When the random-alloy phase of Ga₀.₅Fe₀.₅N (F4̄3m, cubic) is calculated with HSE06, the calculated bandgap is 2.35 eV. When Co₂FeO₄ (P4₁22, tetragonal) is calculated with r2SCAN+U, the calculated bandgap is 1.82 eV. We ran HSEsol on monoclinic BiMnO₃ (C2/c, monoclinic) and found that its calculated bandgap is 1.97 eV. Measurements on it find a band gap of 0.9 eV (monoclinic distorted perovskite, powder, soft X-ray emission and absorption). When laurite (RuS₂) (r²SCAN-relaxed geometry) is calculated with G₀W₀@HSE06, the calculated bandgap is 1.55 eV. When it is measured, the band gap is 1.3 eV (single crystal, optical). When La₂N₆SrTa₂ (I4/mmm, tetragonal) is calculated with GW (G₀W₀@r2SCAN), the calculated bandgap is 0.67 eV. When Mn₂NiO₆ (P3̄1m, trigonal) is calculated with HSE06, the calculated bandgap is 0.19 eV. We ran r²SCAN on Na4UPu3S8 (R-3m) and found that its calculated bandgap is 0.21 eV. We ran GW (G₀W₀@r2SCAN) on Ag₂O₄SiZn (Pc, monoclinic) and found that its calculated bandgap is 2.91 eV. When Cl₈CoFe₂Rb (P1̄, triclinic) is calculated with HSE06, the calculated bandgap is 0.49 eV. When Pb3BiV3O12 (Cc) (on the r2SCAN structure) is calculated with G₀W₀@HSE06, the calculated bandgap is 4.38 eV. We ran GW (G₀W₀@r2SCAN) on CuIn5Se4S4 (P-42m) and found that its calculated bandgap is 1.29 eV. When CuIn5Se4S4 (phase not stated) is measured, the band gap is 1.3 eV (film, spray pyrolysis). We ran HSE06 on BaCr₂O₈Sc (P3̄m1, trigonal) and found that its calculated bandgap is 0.31 eV. When potassium electro-sodalite (Al₃K₄O₁₂Si₃) is calculated with HSE06, the calculated bandgap is 0.73 eV. When K₂Np₂PuS₆ (C2/m, monoclinic) is calculated with HSE06, the calculated bandgap is 1.17 eV. When CuO₃Y (Pbcm, orthorhombic) is calculated with GW (G₀W₀@r2SCAN), the calculated bandgap is 2.30 eV. When Na3Fe2Br8 (C2/m) is calculated with HSE06, the calculated bandgap is 0.85 eV. We ran r2SCAN+rVV10 on Cl₈H₂NpRb (P1̄, triclinic) and found that its calculated bandgap is 1.10 eV. We ran GW (G₀W₀@HSE06) on CdCu₂SeSnTe₃ (Cm, monoclinic) and found that its calculated bandgap is 0.82 eV. We ran G₀W₀@PBE on karrooite (MgTi2O5) (Cmcm) (on the r2SCAN structure) and found that its calculated bandgap is 4.71 eV. As measured, it has a band gap of 3.6 eV (298 K). We ran r²SCAN on C₂MgSc₄Se (P6̄m2, hexagonal) and found that its calculated bandgap is 0.00 eV. When CsCuZrS3 (Cmcm) (on the r2SCAN structure) is calculated with G₀W₀@HSE06, the calculated bandgap is 1.91 eV. When it is measured, the band gap is 1.42 eV (diffuse reflectance). We ran GW (G₀W₀@r2SCAN) on NaNdO₄Ti (P4/nmm, tetragonal) (remark: 4f levels left out) and found that its calculated bandgap is 4.63 eV. We ran HSE06 on Rb3NaV2Cl9 (C2/m) and found that its calculated bandgap is 0.54 eV. We ran GW (G₀W₀@r2SCAN) on AsFeP (P2₁/c, monoclinic) and found that its calculated bandgap is 0.62 eV.